Simulation summary

CuF6MnRb2 (I4/mmm) by r2SCAN+U → volumetric mass density 4.55 g cm⁻³
Ru3S2Sn2 (R-3m) by DFT-r2SCAN (remark: the magnetic order is undecided) → site magnetic moment (max.) 0.43 Bohr magnetons, saturation magnetization 0.00 T, absolute value of the spin polarization at E_F 0.0 %, E(lowest non-FM order) − E(FM) -0.9 meV per magnetic atom
GaGdO6W (P2_1) by DFT-r2SCAN → site magnetic moment (max.) 6.86 Bohr magnetons, saturation magnetization 0.00 T, E(lowest non-FM order) − E(FM) -1 meV per magnetic atom
beta-GaS (P6_3/mmc) by DFT-HSE06 → theoretical band gap 2.33 eV; vs experiment: band gap 2.59 eV (beta polytype, hexagonal, 77 K)
S4TaTl3 (Pmn2_1) by DFT-r2SCAN → magnetic moment per atom 0.00 μB per atom
B2H7K (Pnn2) by DFT-r2SCAN → volumetric mass density 1.02 g cm⁻³, cohesive energy per atom 3.24 eV per atom
chalcopyrite CuGaSe2 by r2SCAN+rVV10 → volumetric mass density 5.62 g cm⁻³, formation energy ΔE_cp relative to the most competing phases -39 meV atom⁻¹, cohesive energy per atom 3.70 eV per atom; vs experiment: density 5.57 g/cm³ (chalcopyrite, 298 K), cohesive energy 3.456 eV per atom (heat of atomization)
Bi2Ge2Po2Te3 (P3m1) by r2SCAN+D4 → theoretical offset of the lowest direct gap above the band gap E_g in a free-standing single layer 0.07 eV, single-layer E_vac − E_VBM (E_vac − E_F for a metal) 4.90 eV, ΔE_vac across an isolated layer 0.43 eV, theoretical E_g(monolayer) − E_g(bulk) 0.34 eV, total magnetic moment per area of an isolated single layer 0 μB per nm²
Cs2Hg3Te4 (Ibam) by an optimally tuned hybrid (PBE-based) → tuned fraction of short-range exact exchange 28.3 %, position variance ⟨r²⟩ − ⟨r⟩² of the tuning Wannier function 5.60 Å²
Li7AsTe2 (Cmcm) by r2SCAN+rVV10 → volumetric mass density 3.29 g cm⁻³, formation energy ΔE_cp relative to the most competing phases 34 meV atom⁻¹, cohesive energy per atom 2.94 eV per atom
Li2NbRbS4 (I-42m) by DFT-HSE06 → theoretical band gap 3.08 eV
half-Heusler LiCaAs (F-43m) by DFT-HSE06 → formation enthalpy -1.07 eV per atom
ordered Ba0.5Sr0.5O2 (I-42d) by DFT-HSE06 → theoretical direct band gap 4.79 eV
Br5Cs2NbO (I4mm) by r2SCANh → formation enthalpy -1.84 eV per atom
PdSSe (Pc) by DFT-HSE06 → theoretical direct band gap 1.40 eV; vs experiment: PdSSe (alloy, Pbca): band gap 0.65 eV
Cl2HTi (C2/c) by r2SCAN+U+rVV10 → transport spin polarization for the optimal current direction 0.0 %, max. AM spin splitting 0.00 eV, average AM spin splitting 0.000 eV
Fe2MnTa (Fm-3m) by DFT-r2SCAN → volume per atom 13.0 Å^3/atom
Ag2AuBiIn5 (P3m1) by DFT-r2SCAN → volume per atom 24.9 Å^3/atom
RbScF4 (Cmc21) by r2SCAN+rVV10 → K_0 36 GPa
B2O5PdSr (C2) by DFT-r2SCAN → volume per atom 12.6 Å^3/atom
CsHg2GaF6 (I-4) by DFT-HSE06 → theoretical direct band gap 4.60 eV, volumetric mass density 5.21 g cm⁻³, formation energy ΔE_cp relative to the most competing phases 167 meV atom⁻¹
Ca2Cl6Sr (Immm) by r2SCAN+rVV10, under hydrostatic pressure → bulk modulus from hydrostatic compression 43 GPa
Cs2F4Sr (I4/mmm), compare: mixture by RPBE against the same mixture → RPBE energy relative to the mixture of competing phases -14 meV atom⁻¹
Tl4I3Br (Im-3m) by r2SCAN+rVV10 → volume per atom 35.3 Å^3/atom